Calculated properties

formula  symmetry  system  method  remark  result  experimental value
MgZn3STe3  Amm2  -  HSE  -  calculated band gap 1.41 eV  -
HgZn3STe3  Amm2  -  HSE  -  calculated band gap 0.97 eV  -
ordered ZrS1.5Se0.5  P3m1  -  GFN1-xTB (tight binding)  doubtful: it relaxed to a cell whose proportions differ from the given one's by over 8%  mean atomic volume 21.8 A^3/atom  -
In2Ga2BAs5  I-4m2  +3% uniaxial strain along [110]  PET-OMAD-S (machine-learned potential)  -  lowest zone-center optical phonon frequency (negative if imaginary) 45.05 cm⁻¹  -
Hf3Te5Se  R3  -  r2SCAN+rVV10  without LO-TO splitting  highest optical phonon frequency at Γ 193 cm⁻¹  -
ordered Cd0.75Zn0.25Te  R3m  -  BLYP  doubtful: it includes the strain energy of another functional's geometry  E_f -0.50 eV atom⁻¹  -
LaYInAl  F-43m  using the LaYInZn cell parameters  DFT-LDA  -  density of states N(E) averaged over approximately EF ± 0.2 eV 0.448 states/eV per atom; mean magnitude of the group velocity on the Fermi surface 4.454 10⁵ m/s  -
MgBiO3  R-3  under biaxial strain of -2% in the (10-10) plane  r²SCAN  -  E_strained − E_unstrained 8.356 meV atom⁻¹; average of the two in-plane principal stresses (tension taken as positive) -5.025 GPa  -
nickel disulfide  Pnnm  using the NiSe2 cell parameters  PBEsol+DMFT  -  largest long-lived d-shell local moment in the paramagnetic state 0.657 μ_B; largest instantaneous d-shell moment m_inst 1.177 μ_B; QP mass enhancement 2.399  -
YPtP  P-6m2  -  r²SCAN  -  electron-phonon resistivity at 300 K 27.5 micro-ohm cm  -
Ti3In5  Pmmm  -  GGA-PBEsol  -  lowest zone-center optical phonon frequency (negative if imaginary) 79.45 cm⁻¹  -
MgZnCdS3  P1  -  GGA-PBEsol  -  lowest zone-center optical phonon frequency (negative if imaginary) 52.71 cm⁻¹; orientationally averaged electronic relative permittivity εr,∞ 5.406; n∞ (orientational average) 2.325  -
Ba2TaO4  I4/mmm  under an applied pressure of 4 GPa  SevenNet-0 (machine-learned potential)  -  lowest zone-center optical phonon frequency (negative if imaginary) 83.69 cm⁻¹  -
HfVS2Te2  P-3m1  using the HfSnS2Te2 cell parameters  rVV10  -  net magnetization 0.20 Bohr magnetons per atom  -
Ti3AsN2  P63/mmc  -  MACE-MPA-0 (machine-learned potential)  -  C44 149.5 GPa; ν (Hill average) 0.264; longitudinal sound velocity vl (polycrystalline) 7.773 km/s; shear sound speed (polycrystalline) 4.403 km/s; elastic Debye temperature θD 641.2 K  -
Ba2MgAl7  P-4m2  -  SevenNet-0 (machine-learned potential)  -  lowest zone-center optical phonon frequency (negative if imaginary) 47.01 cm⁻¹  -
MgPdO3  R-3  -  TPSS  doubtful: it includes the strain energy of another functional's geometry  E_f -1.37 eV atom⁻¹  -
Cs2CdZrO4  I-4  -  GGA-PBEsol  -  VRH shear modulus G 11.74 GPa; Young's modulus E in the Hill approximation 32.19 GPa; C11 83.92 GPa; C12 31.70 GPa; C13 38.63 GPa  -
TiSn  P63/mmc  -  LAK  -  E_f 0.00 eV atom⁻¹  -
barium magnesium fluoride  Cmc21  -  r2SCAN+D3(BJ)-ATM  doubtful: it includes the strain energy of another functional's geometry  E_f -4.05 eV atom⁻¹  -
magnesium metagermanate  P21/m  -  r2SCAN+D3(BJ)  without LO-TO splitting  highest optical phonon frequency at Γ 880 cm⁻¹  MgGeO3 (R-3): highest zone-centre phonon = 722 cm⁻¹ (powder, Raman and infrared spectroscopy)
CdHgZn2Se4  P-42m  [110], [001] shear strain component = +4.5%  HSE  -  lowest zone-center optical phonon frequency (negative if imaginary) 34.96 cm⁻¹  -
K6Hg3O  C2/m  -  HSE  -  E_f -0.41 eV atom⁻¹  -
2H-tungsten disulfide  P63/mmc  -  vdW-DF3-opt1  -  calculated band gap 0.93 eV  band gap = 1.35 eV (2H)